Simulation summary

compound & space group & system & functional & result & experiment \\
\hline
Ca$_{2}$Hf$_{7}$O$_{16}$ & No. 148 & temperature: 300, grain: 20, mass of: Ca, mass: 87.6 & Boltzmann equation in r²SCAN, with Ca's mass set to 87.6 & Tr(κ$_{ph}$)/3 at T = 300 K from the phonon Boltzmann equation at the r2SCAN level, with one atomic species assigned a different mass 4.64 W/m·K; phonon thermal conductivity κ$_{ph}$ in the highest-κ direction at 300 K, from the Boltzmann equation with r2SCAN and a modified mass for one element 4.67 W/m·K; lattice thermal conductivity along the least conductive direction at 300 K (BTE, r2SCAN, one element's atomic mass modified) 4.62 W/m·K; ratio of maximum to minimum directional lattice thermal conductivity at 300 K from the Boltzmann transport equation with r2SCAN and an altered atomic mass for one element 1.01; r2SCAN BTE isotope-pure κ$_{ph}$ at T = 300 K, averaged over directions, with one element assigned a different mass 4.65 W/m·K; average phonon linewidth-to-frequency ratio at 300 K from the r2SCAN Boltzmann transport equation with the mass of one element modified 2.86 % & - \\
Ho$_{2}$HgPb$_{3}$ & No. 38 & - & DFT (r2SCAN) & crystal density 11.78 g/cm^3; energy above the convex hull of competing phases 38 meV atom⁻¹; DOS at the Fermi level 0.55 per eV per atom & - \\
CuGa2AsTe2 & I-4m2 & - & hybrid DFT (HSE06) & theoretical bandgap 0.9 eV & - \\
Bi6VO12 & R-3 & - & Meep, on r²SCAN & WGP extinction ratio at 365 nm 8.7 dB; wire grid polarizer transmission (365 nm) 81 % & - \\
SrBi2 & P21/m & - & r²SCAN+rVV10 & formation energy from the elements -0.7 eV atom⁻¹ & - \\
ordered MgSe$_{0.5}$S$_{0.5}$ & No. 115 & - & hybrid DFT (HSE06) & formation energy from the elements -1.5 eV atom⁻¹ & - \\
ScHf & P-6m2 & - & DFT (r2SCAN) & B$_{0}$ 82 GPa & - \\
TbCuAs$_{2}$ & No. 129 & gap: HSE06 & PBEsol, with independent particles & thickness needed to block 193 nm light to OD 3 47 nm; refractive index n of the film at 193 nm 1.85; extinction coefficient k of the film at 193 nm 2.28 & - \\
defect chalcopyrite cadmium indium telluride & - & - & DFT (r2SCAN) & volume 36 A^3/atom & volume = 34.10 Å³/atom (diffraction) \\
Cd4OF6 & P42/nmc & - & DFT (r2SCAN) & crystal density 6.31 g/cm^3; energy above the convex hull of competing phases -4 meV atom⁻¹; atomisation energy per atom 3.40 eV atom⁻¹ & - \\
Hf$_{2}$NiAs & No. 11 & - & r²SCAN+rVV10 & B$_{0}$ 167 GPa & - \\
CaScBi & No. 129 & - & DFT (r2SCAN) & crystal density 5.65 g/cm^3; energy above the convex hull of competing phases 39 meV atom⁻¹; atomisation energy per atom 3.58 eV atom⁻¹; DOS at the Fermi level 0.70 per eV per atom & - \\
potassium tetrafluorocuprate(II) & No. 64 & - & r²SCAN+U & crystal density 3.34 g/cm^3; energy above the convex hull of competing phases -7 meV atom⁻¹ & K2CuF4 (phase not stated): density = 3.29 g/cm³ \\
Ti$_{5}$BSb$_{3}$ & No. 193 & - & DFT (r2SCAN) & formation energy from the elements -0.7 eV atom⁻¹ & - \\
Sr3Pd3Sn & Cmcm & - & r²SCAN+rVV10, with independent particles & extinction coefficient k of the film at 365 nm 1.91; refractive index n of the film at 365 nm 1.63 & - \\
CdIn4I6 & P4/mnc & - & DFT (r2SCAN) & crystal density 5.37 g/cm^3; energy above the convex hull of competing phases 6 meV atom⁻¹; atomisation energy per atom 2.24 eV atom⁻¹ & - \\